D024 ZrPd3 (space group P63/mmc); GGA-PBE; volume: 16.3 Å³/atom; vs expt.: volume = 15.74 Å³/atom (diffraction)
NH₆AsO₄ (space group I-42d, no. 122); LAK; volume: 9.2 Å³/atom; vs expt.: volume = 9.53 Å³/atom (diffraction)
corundum-type V₂O₃ (space group R-3c, no. 167); r²SCAN; volume: 9.9 Å³/atom; vs expt.: volume = 9.88 Å³/atom (diffraction)
InSb₂Se₄Br (space group C2/m, no. 12); RPBE (remark: it relaxed far from the starting structure); volume: 42.0 Å³/atom; vs expt.: volume = 27.35 Å³/atom (293 K, diffraction)